Calculated properties

1. AlSb (aluminum antimonide) (F-43m): vdW-DF3-opt2 (remark: without LO-TO splitting) maximum zone-center phonon frequency (no LO-TO splitting) 308 cm^-1; vs measured: highest zone-centre phonon = 319 cm⁻¹ (infrared reststrahlen reflectivity)
2. Ta<sub>4</sub>AlC<sub>3</sub> MAX phase: rVV10 (remark: without LO-TO splitting) maximum zone-center phonon frequency (no LO-TO splitting) 688 cm^-1; vs measured: highest zone-centre phonon = 685 cm⁻¹ (α, highest Raman-active mode, E1g, Raman spectroscopy)
3. MgFe2O4 (Imma): BLYP (remark: without LO-TO splitting) maximum zone-center phonon frequency (no LO-TO splitting) 587 cm^-1
4. KNb3O8 (Cmcm): LAK (remark: without LO-TO splitting) maximum zone-center phonon frequency (no LO-TO splitting) 989 cm^-1